Calculated properties

When K2CoF4 (Fmmm) is calculated with MACE-MPA-0 (machine-learned potential), the atomic volume is 16.5 Å³ per atom.
We ran GFN1-xTB (tight binding) on SnSi5 (P3m1) (remark: without LO-TO splitting) and found that its maximum zone-center phonon frequency (no LO-TO splitting) is 468 1/cm.
When a sheet of HfZrSe4 is calculated with rVV10, the E$_{vac}$ − E$_{CBM}$ is 5.13 eV.
When CaTiO3 (Pm-3m) is calculated with GGA-PBE, the G$_H$ is 103.8 GPa, the Young's modulus E in the Hill approximation is 260.4 GPa, the elastic constant C$_{11}$ is 334.7 GPa, the elastic constant C$_{12}$ is 97.68 GPa and the elastic constant C$_{44}$ is 95.00 GPa. In the lab, CaTiO3 (Pnma) shows a shear modulus of 105.5 GPa (polycrystal, pulse-echo ultrasonics).
When Ti$_3$Nb$_2$Ru$_5$ (P2/m) (+1.6% [100] uniaxial strain, lateral dimensions fixed) is calculated with GGA-PBEsol, the electronic density of states near the Fermi level (within about 0.2 eV) is 0.698 states/eV per atom, the ΔE vs. the undeformed cell is 3.741 meV per atom and the σ (uniaxial, tension positive) is 5.716 GPa.
We ran LDA (VWN) on Ga$_2$NP (P$\bar{3}$m1) and found that its electronic density of states near the Fermi level (within about 0.2 eV) is 0.336 states/eV per atom and its mean Fermi velocity ⟨v$_F$⟩ is 8.865 10⁵ m/s.
When Pt$_3$Hg$_3$Ga$_2$ (Pmm2) is calculated with PET-OMat-S (machine-learned potential) (remark: doubtful: it relaxed to a cell whose proportions differ from the given one's by over 8%), the E$_f$ is -0.05 eV atom⁻¹.
When a free-standing 2D crystal of GePH$_6$F is calculated with HSE06@PBE (remark: doubtful), the valence band maximum below the vacuum level is 8.40 eV.
We ran TASK on ordered GeS$_{0.5}$Se$_{0.5}$ (Pmn2$_1$) (biaxially strained by +2.4% in the (010) plane, cell otherwise fixed) (remark: doubtful) and found that its electron effective mass m* is 0.34 m_0.
When Ru$_2$FeTa (Fm$\bar{3}$m) is calculated with revPBE, the electronic density of states near the Fermi level (within about 0.2 eV) is 0.517 states/eV per atom, the mean Fermi velocity ⟨v$_F$⟩ is 3.661 10⁵ m/s, the near-E$_F$ spin polarization is -24.61 % and the highest spin magnetic moment among all atomic sites is 3.233 μ_B.
We ran PET-OMat-S (machine-learned potential) on AgCu$_3$As$_4$S$_4$ (Pm) (biaxially strained by -1% in the (001) plane) and found that its ΔE vs. the undeformed cell is 1.305 meV per atom and its ⟨σ$_∥$⟩ (tension positive) is -1.024 GPa.
When Pt$_4$CuAl$_{10}$ (I4/mmm) is calculated with SevenNet-l3i5 (machine-learned potential) (remark: without LO-TO splitting), the maximum zone-center phonon frequency (no LO-TO splitting) is 257 1/cm.
When TiO$_2$ (P4$_2$/nmc) (lattice fixed to that of HfO$_2$) is calculated with GGA-PBE, the electron effective mass m* is 0.71 m_0. As measured, unstrained TiO2 (anatase, I41/amd) has an electron mass of 1 m_e (single crystal).
We ran GGA-PBE on CuAu-ordered In$_{0.5}$Ga$_{0.5}$Sb and found that its unit-cell edge length a is 4.537 Å, its cell parameter along the c axis is 6.459 Å, its mass density is 5.346 g/cm³ and its mean nearest-neighbor separation is 2.754 Å.
When double perovskite LiLa$_2$RuO$_6$ is calculated with r²SCAN (remark: not the ground state), the highest spin magnetic moment among all atomic sites is 1.581 μ_B. In experiments on it, the ordered moment is 2.2 μB (for Ru, give or take 0.2, by neutron diffraction).
When Pd$_2$Si (P6$_3$/mmc) is calculated with revPBE, the electronic density of states near the Fermi level (within about 0.2 eV) is 0.451 states/eV per atom.
When Cu$_2$ZnZrS$_4$ (I$\bar{4}$) is calculated with PBE+rVV10L (remark: doubtful: it includes the strain energy of another functional's geometry), the E$_f$ is -0.83 eV atom⁻¹.
We ran GGA-PBEsol on ordered Al$_{2.5}$In$_{1.5}$PNSb$_2$ (Cm) and found that its average distance from the N site to its 4 nearest neighbors is 2.090 Å.
When a free-standing 2D crystal of ordered W$_{0.5}$Mo$_{0.5}$Se$_2$ is calculated with r²SCAN, the electron effective mass m* is 0.41 m_0.
We ran GGA-PBEsol on Yb (Fm-3m) (remark: doubtful) and found that its unit-cell edge length a is 5.285 Å, its mass density is 7.785 g/cm³ and its mean nearest-neighbor separation is 3.737 Å. Experiment gives Yb (Fm-3m) a = 5.481 Å and a density of 6.98 g/cm³ (298 K).
We ran SevenNet-0 (machine-learned potential) on MnFePtNi$_9$ (Amm2) (remark: without LO-TO splitting) and found that its maximum zone-center phonon frequency (no LO-TO splitting) is 270 1/cm.
When ordered GaSb$_{0.75}$As$_{0.25}$ (P$\bar{4}$3m) is calculated with SevenNet-l3i5 (machine-learned potential), the E$_f$ is -0.17 eV atom⁻¹.
When KSbSe$_2$ (P2/c) (biaxially strained by -4.5% in the (100) plane) is calculated with HSE06@PBE, the calculated band-gap energy is 1.59 eV.
We ran LAK on Co$_3$Al (P$\bar{6}$m2) and found that its electronic density of states near the Fermi level (within about 0.2 eV) is 0.605 states/eV per atom, its mean Fermi velocity ⟨v$_F$⟩ is 3.692 10⁵ m/s, its near-E$_F$ spin polarization is -45.25 % and its highest spin magnetic moment among all atomic sites is 2.001 μ_B.